Crystal & Symmetry & System & Functional & Calculated band gap [eV] & observed \\
\hline
LiAgTa2O6 & R3, #146 & - & r2SCAN0 & 4.64 & - \\
ordered SnS1.25Se0.75 & Cm, #8 & -1.5% axial strain in the [010] direction & PBE+D3(BJ) & 0.69 & unstrained SnS1.25Se0.75 (alloy, P-3m1): optical gap 1.71 eV (300 K, piezoreflectance) \\
MgGeO2 & C2/m, #12 & - & DFT-LDA & 2.17 & - \\
ordered Ge0.5Si0.5O2 & Cc, #9 & - & BLYP & 4.68 & - \\
Zr2CoAg & Amm2 & -1.5% biaxial strain in the (010) plane & GGA-PBE & 0.00 & - \\
TaWS4 & P-3m1, #164 & - & r2SCAN+D3(BJ) & 0.00 & - \\
CuO & P42/mmc & +2.4% biaxial strain in the (001) plane, other dimensions held & WC & 0.00 & - \\
CdPbAs2 & P-4m2 & - & DFT-LDA & 0.00 & - \\
Si3C & P-4m2, #115 & +3.6% biaxial strain parallel to (001), zero out-of-plane strain & r²SCAN & 0.00 & - \\
LiAgP2Se6 & C2, #5 & cell parameters taken from LiAgP2Te6 & GGA-PBEsol & 0.68 & - \\
GeSi9 & Imm2 & +4.5% shear strain between [100] and [001] & DFT-LDA & 0.18 & - \\
GaAl3N4 & R-3m & +0.75% biaxial strain in the (11-20) plane & GGA-PBE & 2.74 & Al0.75Ga0.25N (alloy, wurtzite, P63mc): band gap 5.25 eV (film, 300 K, deep-UV photoluminescence) \\
CuGaO2 (copper gallium oxide) & P3m1, #156 & at 4 GPa & r2SCAN+D4 & 0.00 & CuGaO2 (phase not stated) at ambient pressure: optical gap 3.6 eV (direct absorption edge, at F and L points) \\
cubic lead titanate & - & - & HSE & 2.70 & - \\
TaNbO5 & Pmn2_1, #31 & +3% axial strain in the [001] direction & GGA-PBE & 2.15 & - \\
BiGaN2 & P3m1, #156 & - & DFT-LDA & 0.00 & - \\